Crystal	Space group	Case	Theory	Remark	Result	observed
tetragonal Al3P2Sb	I-4m2	-1% uniaxial deformation along [001]	DFT (LDA)	-	calculated direct band gap 1.094 eV	-
tetragonal CdPb6Se7	I4/mmm	-	DFT-PBEsol	-	calculated direct band gap 0.323 eV	-
monoclinic Ag2CdGeSe2Te2	C2	(100) in-plane biaxial strain of +0.75%	evGW0@r²SCAN	-	calculated direct band gap 0.549 eV	-
BaCuBSe3	C2/m	-	DFT-HSE06	-	calculated direct band gap 1.817 eV	-
rhombohedral Se6Ti2Zr	R-3	(0001) in-plane biaxial strain of +3%	MS-B86bl	doubtful: the gap is so narrow that the bands may be crossed or inverted	calculated direct band gap 0.372 eV	-
orthorhombic AsGeSe	Pnna	(001) in-plane biaxial strain of +1.5%	HSE06+D3(BJ)	-	calculated direct band gap 2.287 eV	-
orthorhombic Al2O5Zr	Cmcm	(001) in-plane biaxial strain of -1%	GW (G0W0@r²SCAN)	-	calculated direct band gap 7.410 eV	-
monoclinic CdSSe5Zn5	Cm	shear strain of +3.6% between the [001] and [010] directions	DD-r²SCANH	-	calculated direct band gap 2.779 eV	-
BGa2As2Sb	P3m1	-	SCAN	-	calculated direct band gap 0.912 eV	-
anosovite-type N5Ta3	-	(010) in-plane biaxial strain of +1.5%	DFT-r2SCAN	-	calculated direct band gap 1.792 eV	-
rhombohedral ordered Cd0.25Zn0.75Se	R3m	-	RS-DDH	-	calculated direct band gap 1.929 eV	Cd0.25Zn0.75Se (alloy, F-43m): band gap = 2.46 eV (film, 15 K, photoluminescence)
tetragonal Br2Cl2Cs2Zn	I4/mmm	in the Cs2CdCl2Br2 lattice	DFT-HSE06	-	calculated direct band gap 4.343 eV	-
orthorhombic FSY	Pnma	in the LaSF lattice	WC	-	calculated direct band gap 2.952 eV	-
monoclinic ordered CsSnBr0.5Cl2.5	Cm	-	DFT-HSE06	-	calculated direct band gap 3.542 eV	-
Ga2Al2P3Sb	R3m	+6.75% shear strain between [0001] and [1-100]	DFT-HSE06	-	calculated direct band gap 0.851 eV; strain energy 13.55 meV/atom; stress in shear 2.907 GPa	-
monoclinic Mo3S4SeTe	Cm	-	rev-vdW-DF2	-	calculated direct band gap 1.399 eV	-
trigonal ordered Cd0.5Mg0.5Se0.25Te0.75	P3m1	shear strain of +4.5% between the [1-100] and [11-20] directions	HISS+SOC	-	calculated direct band gap 2.021 eV	-
tetragonal SrC2	I4/mmm	+2.4% biaxial strain in the (110) plane, other dimensions held	DFT-r2SCAN	-	calculated direct band gap 2.798 eV	-
SiCN2	Pmn21	+3% biaxial strain in the (001) plane	DFT-PBEsol	-	calculated direct band gap 1.768 eV	-
monoclinic Ba3P4Zn2	C2/m	-	DFT-HSE06	-	calculated direct band gap 0.356 eV	-
alpha-As2Te3	-	-3% uniaxial deformation along [001]	HSE06+D3(BJ)	-	calculated direct band gap 0.734 eV; strain energy 3.660 meV/atom; σ_uniaxial (tensile > 0) -1.410 GPa	unstrained As2Te3 (C2/m): band gap = 1.0 eV (298 K)
tetragonal ordered Ge0.25Si0.75	I-42d	-3% uniaxial deformation along [100]	DFT-PBEsol	doubtful: the gap is so narrow that the bands may be crossed or inverted	calculated direct band gap 0.419 eV	-
orthorhombic AgLiSe	Cmme	-	B1WC	-	calculated direct band gap 3.222 eV	-
tetragonal La2Mn2O3Se2	I4/mmm	-	DFT-HSE06	-	calculated direct band gap 3.058 eV; maximum local spin moment 4.220 Bohr magnetons	ordered moment = 4.147 μB (for Mn, 6 K, neutron powder diffraction)